Calculated properties

GGA-PBEsol run on B2 FeCo, (110)-oriented surface, film 9.9 angstroms in thickness finished: D(E) averaged from about 0.2 eV below to about 0.2 eV above E_F = 0.665 states/eV per atom, spin polarization near the Fermi level = -56.76 %, maximum site-projected spin moment = 2.820 Bohr magnetons
GGA-PBEsol run on ordered Ge1.5Si1.5N4 [No. 166], neutral Ge_Si defect (6-fold site), 28-atom supercell, elemental reference states finished: ΔE_f = 2.55 eV
r²SCAN+rVV10 run on B1 lead sulphide, (001)-oriented surface, film 9.0 angstroms in thickness finished: conduction band minimum below the vacuum level = 3.36 eV [measured: PbS (Fm-3m): electron affinity 4.6 eV (300 K)]
GGA-PBE run on ordered Sn0.75Si0.25O2 [No. 10] finished: effective mass of electrons = 0.21 m₀
HSE06@PBE run on NaInSe2 [R-3m], (11-20) surface, 7.9 Å film finished: theoretical VBM–CBM gap = 2.65 eV
PBE+D3 run on La2AgCuSi2 (lanthanum silver copper silicide) [No. 187] (remark: doubtful: it includes the strain energy of another functional's geometry) finished: formation energy per atom = -0.56 eV atom⁻¹
MACE-MPA-0 (machine-learned potential) run on ordered Zr0.5Ti0.5GeO4 [No. 71], neutral V_Zr defect, 48-atom supercell, elemental reference states finished: ΔE_f = 14.28 eV
GGA-PBE run on intermetallic FeCoNi [No. 107] finished: net magnetization = 1.64 μB per atom [measured: Fe0.333Co0.333Ni0.333 (alloy, Fm-3m): saturation moment per atom 1.702 μB (5 K, SQUID magnetometry)]
GGA-PBE run on ZrN (zirconium(III) nitride) [No. 139], Mo_Zr defect, -0.75% biaxial strain in the (001) plane, 1/16 doping finished: substitution energy E_sub = 3.13 eV
PBE+rVV10L run on Janus SnSSe [P3m1], sheet, 3 layers (remark: doubtful) finished: ionization energy = 6.37 eV
optB88-vdW run on FeCo2, (001) film, about 8 Å thick ({0001} on the underlying hexagonal axes), with Ru for the outermost Fe finished: D(E) averaged from about 0.2 eV below to about 0.2 eV above E_F = 1.186 states/eV per atom, spin polarization near the Fermi level = -1.59 %, maximum site-projected spin moment = 2.287 Bohr magnetons
GGA-PBEsol run on Sc3AlN4 [C2/m], neutral Sc vacancy (site 1 of 2), 32-atom cell finished: mean outward NN displacement Δr around the defect = 0.136 Å, maximum atomic displacement in the host lattice = 0.195 Å
GGA-PBE run on GaAlSb2 [Pmc21] finished: cell volume per atom = 30.1 Å³ per atom
DFT-LDA run on BiSbSTe2 [R3m], sheet, 2 layers finished: cleaving energy = 0.38 J/m^2
GGA-PBE run on In2GaN3 (indium gallium nitride) [No. 156], (11-20)-oriented surface, film 3.4 angstroms in thickness (remark: doubtful: it includes the strain energy of another functional's geometry) finished: surface energy per unit area = 1.14 J/m^2
r²SCAN run on ordered CdS0.25Se0.75 [No. 8], Bi_Se defect (site 1 of 3), site fraction 1/12 (remark: doubtful: the moment doesn't fit the electron count, so bands are partly filled on this k-mesh) finished: net μ_spin per cell = 0.778 Bohr magnetons, maximum site-projected spin moment = 0.182 Bohr magnetons
PW91 run on α-GeTe [R3m], (11-20) surface, 6.2 Å film (remark: doubtful: it includes the strain energy of another functional's geometry) finished: surface energy per unit area = 0.33 J/m^2
r²SCAN run on B20 rhodium monosilicide, As_Si defect, site fraction 1/16 (remark: doubtful: it includes the strain energy of another functional's geometry) finished: substitution energy E_sub = 1.43 eV
PBE+D3(BJ) run on TaNbS2Se2 [P-6m2], neutral Nb vacancy, 24-atom cell finished: D(E) averaged from about 0.4 eV below to about 0.4 eV above E_F = 0.631 states/eV per atom
r²SCAN+D4 run on ordered Rb0.5K0.5Ba3 [No. 187] finished: theoretical VBM–CBM gap = 0.00 eV
DFT-LDA run on WSe2, sheet finished: ionization energy = 5.37 eV
BLYP run on InGaAs2 [P3m1], (11-20) surface, 4.1 Å film finished: ionization energy = 5.06 eV
GGA-PBE run on Ru [Fm-3m], neutral Ru vacancy, 27-atom cell finished: mean outward NN displacement Δr around the defect = 0.031 Å, maximum atomic displacement in the host lattice = 0.031 Å
GGA-PBEsol run on ordered Hf0.5Zr0.25Ti0.25N [No. 12] (remark: without LO-TO splitting) finished: highest Γ-point phonon frequency = 568 cm⁻¹
rVV10 run on GeBi2Te4 [R3m] finished: cell volume per atom = 34.1 Å³ per atom [measured: GeBi2Te4 (R-3m): volume 29.61 Å³/atom (diffraction)]
DFT-LDA run on Ge5Si [No. 44], (010)-oriented surface, 12.1-Å-thick slab passivated with hydrogen finished: conduction band minimum below the vacuum level = 3.59 eV
PET-MAD-S 1.6 (machine-learned potential) run on Cd3S2Se [No. 156], (11-20)-oriented surface, film 4.3 angstroms in thickness finished: surface energy per unit area = 0.35 J/m^2
GGA-PBEsol run on intermetallic CoPtNi [No. 107] finished: formation energy per atom = -0.04 eV atom⁻¹
SevenNet-l3i5 (machine-learned potential) run on ordered NbAs0.5P0.5 [No. 44] finished: min. optical phonon freq. at Γ (imag. as negative) = 138.3 cm⁻¹
WC run on Cs2AgBiF6 [Fm-3m], Pb substituting for Ag, 1 in 4 (remark: doubtful) finished: net μ_spin per cell = 0.231 Bohr magnetons, maximum site-projected spin moment = 0.058 Bohr magnetons
GFN1-xTB (tight binding) run on SiGe [Pm] finished: theoretical energy of the lowest unoccupied state relative to the highest occupied state = 0.117 eV
GGA-PBEsol run on MgH2 (magnesium dihydride) [No. 74], neutral V_H defect (2-fold site), supercell of 72 atoms finished: mean outward NN displacement Δr around the defect = -0.123 Å, maximum atomic displacement in the host lattice = 0.181 Å